DFT results

When BeSiAs2 in Pna21 is calculated with PBEsol (remark: without LO-TO splitting), the highest zone-center phonon is 541 cm-1.

We ran AM05 on rhombohedral In2 N5 Sc2 Y1 in No. 166 and found that its hole mass (harmonic mean over directions) is 0.415 m_e.

We ran PBEsol on Ti3Zn in P63/mmc and found that its formation energy is -0.1 eV/atom.

We ran r2SCAN on In2PSb in P3m1 (remark: without LO-TO splitting) and found that its highest zone-center phonon is 313 cm-1.

When orthorhombic Cs2 O2 Zn1 in No. 72 is calculated with r2SCAN, the lowest optical phonon at the zone centre (negative if imaginary) is 31.99 cm⁻¹, the mean electronic relative permittivity is 3.533 and the long-wavelength refractive index (mean over directions) is 1.879.

We ran PBEsol on tetragonal Li1 P1 Sr1 in No. 129 (remark: without LO-TO splitting) and found that its highest zone-center phonon is 415 cm-1.

We ran mTASK on rhombohedral Ca2 La1 O6 Ta1 in No. 148 ((0001) biaxial strain, ε = -0.8%) and found that its computed band gap is 5.5 eV.

When tetragonal Fe1 Ge1 K2 Te4 in No. 121 (+1% [001] uniaxial strain, lateral dimensions fixed) is calculated with SevenNet-l3i5+D3(BJ) (machine-learned potential), the energy relative to the unstrained cell is 0.390 meV/atom and the uniaxial stress, positive in tension is 0.406 GPa.

We ran PBEsol+DMFT on TiAuAl in F-43m (on the lattice of ZrAuAl) and found that its largest lasting moment of a d shell in the paramagnet is 0.069 μB and its largest instantaneous moment of a d shell is 1.655 μB.

We ran SCAN+rVV10 on rhombohedral In2 N4 Sc1 Y1 in No. 166 and found that its formation energy is -1.0 eV/atom.

When Ca3PBrI2 in Pm is calculated with PBEsol (remark: doubtful: it relaxed to a cell whose proportions differ from the given one's by over 8%), the formation energy is -1.6 eV/atom.

When tetragonal Au2 Ba1 Y1 in No. 123 (constrained to the BaCaAu2 lattice) is calculated with HSE12s+SOC, the computed band gap is 0.0 eV.

We ran PBEsol+D3(BJ)-ATM+SOC on cubic Ba1 Si2 in No. 212 ((001) biaxial strain, ε = +2.4%) and found that its energy relative to the unstrained cell is 8.331 meV/atom and its mean in-plane stress, positive in tension is 2.314 GPa.

When MgCdZn2Se4 in I-42m is calculated with PBEsol, the electron effective mass is 0.10 m_e.

When NaLi2AgI4 in I-42m (-4.5% uniaxial strain along [110], other dimensions held) is calculated with r2SCAN, the static dielectric constant is 5.

We ran LDA on TiTeS2 in Pmn21 (remark: doubtful: it includes the strain energy of another functional's geometry) and found that its formation energy is -1.0 eV/atom.

Experimentally, unstrained Al1 N1 (P63mc) has a volume of 10.43 Å³/atom (diffraction). We ran MEAM (force field) on cubic Al1 N1 in No. 216 (uniaxially strained by -3% along [110]) and found that its volume is 10 Å³/atom.

When Rb2AgInCl6 double perovskite is calculated with DD-r²SCANH, the computed smallest direct gap is 3.933 eV.

We ran rVV10 on trigonal Pt1 S4 Se4 Zr3 in No. 156 and found that its formation energy is -1.2 eV/atom.

As measured, Cr1 N1 (Fm-3m) has a highest zone-centre phonon of 403 cm⁻¹ (film, 300 K, far-infrared ellipsometry). When hexagonal Cr1 N1 in No. 186 is calculated with MACE-MPA-0 (machine-learned potential) (remark: without LO-TO splitting), the highest zone-center phonon is 530 cm-1.

When MgLaAgAu in R3m is calculated with PBEsol, the elastic constant C13 is 53.09 GPa, the elastic constant C33 is 75.20 GPa, the elastic constant C44 is 29.53 GPa, the Drude plasma energy (mean over directions) is 4.999 eV, the Drude plasma energy (in the basal plane) is 5.530 eV and the Drude plasma energy (along c) is 3.718 eV.

When Pb2MnTeO6 in Fm-3m is calculated with HSE06 (remark: not the ground state), the formation energy is -1.2 eV/atom.

We ran PET-OMat-S (machine-learned potential) on rhombohedral B1 Hf2 Te1 in No. 166 and found that its bulk modulus is 121 GPa.

We ran PET-MAD-S 1.6 (machine-learned potential) on CsRbAu2Cl2F4 in Cm and found that its bulk modulus is 14 GPa.

We ran PBEsol on tetragonal Ba1 Cs2 H4 in No. 139 and found that its formation energy is -0.3 eV/atom.

When monoclinic Co1 Cu10 Pt1 in No. 12 (P = 3 GPa) is calculated with r2SCAN, the lowest optical phonon at the zone centre (negative if imaginary) is 99.13 cm⁻¹.

We ran PBEsol on D019 Fe3Sn in No. 194 ((0001) biaxial strain, ε = -2.4%) and found that its computed band gap is 0.0 eV.

We ran MS0 on monoclinic Cs1 Nb1 Rb2 Se3 Te1 in No. 8 (+3% [010] uniaxial strain, lateral dimensions fixed) and found that its energy relative to the unstrained cell is 1.952 meV/atom and its uniaxial stress, positive in tension is 0.566 GPa.

We ran vdW-DF-C09 on hexagonal Rb1 Te4 Tl1 Y2 in No. 187 and found that its hole mass (harmonic mean over directions) is 0.487 m_e.

When BaNiPF in P4/nmm is calculated with MACE-MPA-0 (machine-learned potential) (remark: doubtful: it relaxed to a cell whose proportions differ from the given one's by over 8%), the elastic constant C44 is 72.52 GPa, the Poisson's ratio (Hill average) is 0.240, the longitudinal speed of sound in a polycrystal is 5.646 km/s, the transverse speed of sound in a polycrystal is 3.301 km/s and the elastic Debye temperature is 405.6 K.

In experiments on Ag2 Ba1 Ge2 (I4/mmm), the volume is 22.42 Å³/atom (diffraction). When tetragonal Ag2 Ba1 Ge2 in No. 139 is calculated with HSE12s+SOC, the volume is 23 Å³/atom.

When tetragonal Mo5 Nb1 Ta2 in No. 139 is calculated with PET-OMAD-S (machine-learned potential), the volume is 16 Å³/atom.